revPBE+D3 run on Sr2CaO3 (P-3m1), -2.4% biaxial strain in the (0001) plane finished: lowest optical-branch frequency at the BZ center (negative for an imaginary mode) = 104.1 cm⁻¹
GGA-PBEsol run on zirconium oxysulfide (ZrOS) (P2₁3) finished: K_0 = 144 GPa
GGA-PBE run on potassium scandium zirconium oxide (KScZr₂O₆) (Pmm2) finished: V/N = 14.9 A^3/atom
SevenNet-l3i5 (machine-learned potential) run on cesium lithium tantalum oxide (CsLiTa₂O₆) (R3m) finished: V/N = 13.7 A^3/atom
r²SCAN run on CdZnSi₂O₆ (R3), +4.5% biaxial strain parallel to (0001) (remark: doubtful) finished: hole effective mass (harmonic mean over directions) = 2.054 m_e
GGA-PBE run on strontium titanium lead oxide (Sr₂TiPbO₆) (P4/mmm) finished: formation enthalpy = -2.31 eV atom⁻¹
LDA run on InB3N2P2 (P3m1) finished: calculated VBM–CBM gap = 0.00 eV
LDA run on intermetallic PdNi (R3̄m), +2% biaxial strain parallel to (0001) finished: V/N = 12.7 A^3/atom
SevenNet-l3i5 (machine-learned potential) run on GaB₂N₃ (C2/m) (remark: doubtful: it includes the strain energy of another functional's geometry) finished: formation enthalpy = -0.71 eV atom⁻¹
EAM (force field) run on intermetallic Co₂Ni₃CuAl₆ (Cm), uniaxial strain ∥ [001]: -1.5% finished: strain energy = 0.631 meV/atom, longitudinal stress in uniaxial tension (+) or compression (−) = -1.146 GPa
GGA-PBEsol run on lanthanum cobalt oxide (La₂CoO₄) (Cmce), Cmc2₁ starting structure finished: formation enthalpy = -2.73 eV atom⁻¹
TPSS run on strontium sulfite (SrSO₃) (P2₁/m) (remark: doubtful: it includes the strain energy of another functional's geometry) finished: formation enthalpy = -2.17 eV atom⁻¹; vs experimental value: SrSO3 (phase not stated): formation enthalpy -1177 kJ/mol (298 K)
r²SCAN run on Th2MnN3 (C2/m) (remark: doubtful: differences from other cells or methods may come from unequal k-meshes, smearings or other settings) finished: maximum local spin moment = 2.417 μ_B
GGA-PBEsol run on Mg6S4TeSe (P3), -3.6% biaxial strain in the (0001) plane, other dimensions held finished: m_e* = 0.24 m_e
r²SCAN run on tantalum vanadium nitride (TaVN₂) (Pmm2) finished: crystal density = 11.05 g/cc, nearest-neighbor distance averaged over all atoms = 2.141 Å, cell parameter a = 2.781 Å, cell parameter along the b axis = 2.862 Å, c-axis lattice parameter = 4.908 Å, average Ta-site bond length (6 nearest neighbors) = 2.171 Å
SevenNet-0 (machine-learned potential) run on Sn₃SSeTe (P3m1) finished: formation enthalpy = -0.39 eV atom⁻¹
GGA-PBE run on intermetallic LaRu₃Pb₂ (P6/mmm) finished: DOS near E_F (about ±0.2 eV) = 1.187 states/eV per atom, spin polarization near the Fermi level = -21.75 %, maximum local spin moment = 0.394 μ_B
GGA-PBE run on rutile hafnium oxide, under 3 GPa (remark: without LO-TO splitting) finished: highest-frequency Γ mode without LO–TO splitting = 794 cm⁻¹; vs experimental value: HfO2 (P21/c) at ambient pressure: highest zone-centre phonon 773 cm⁻¹ (Raman scattering)
GGA-PBE run on chromium manganese telluride (CrMnTe₂) (Pmma), Pmc2₁ symmetry before relaxation finished: formation enthalpy = -0.07 eV atom⁻¹
PBE+D3(BJ) run on niobium molybdenum rhenium sulfide (NbMo₂ReS₈) (P3m1) finished: formation enthalpy = -0.90 eV atom⁻¹
GGA-PBEsol run on calcite-type aluminum orthoborate, -3% biaxial strain parallel to (0001) finished: ε_zz (z normal to the (0001) plane) = 1.842 %
GGA-PBEsol run on GaInAsSb (C2/m) finished: V/N = 22.4 A^3/atom
r²SCAN+rVV10 run on rhombohedral germanium telluride, +3% biaxial strain parallel to (0001) finished: lowest optical-branch frequency at the BZ center (negative for an imaginary mode) = 55.41 cm⁻¹
PET-OMat-S (machine-learned potential) run on In₄Ga₂NAs₅ (C2) finished: formation enthalpy = -0.15 eV atom⁻¹
PBE+D3 run on Cd5Hg3Te8 (Cm) finished: calculated E_g (direct) = 0.216 eV
r²SCAN run on beta-zirconium monosilicide (Cmcm), -2.25% biaxial strain parallel to (010) finished: DOS near E_F (about ±0.2 eV) = 0.255 states/eV per atom
r²SCAN+rVV10 run on L10 NiAu, AFM, alternating (110) planes (remark: doubtful) finished: DOS near E_F (about ±0.4 eV) = 0.979 states/eV per atom
EAM (force field) run on body-centered cubic gold finished: V/N = 17.3 A^3/atom; vs experimental value: Au (Fm-3m): volume 16.88 Å³/atom (293 K, diffraction)
GFN1-xTB (tight binding) run on InGaAlAs3 (P3m1) finished: K_0 = 60 GPa
LDA run on Bi2Sb2Te3Se3, sheet, -0.8% biaxial strain in its plane finished: electron affinity χ = 4.86 eV
GGA-PBEsol run on niobium nitride (Nb₅N₆) (P6₃/mcm), uniaxial strain ∥ [112̄0]: +3.6% (remark: doubtful) finished: DOS near E_F (about ±0.4 eV) = 0.288 states/eV per atom
MEAM (force field) run on L10 NiFe finished: V/N = 11.5 A^3/atom; vs experimental value: volume 11.49 Å³/atom (diffraction)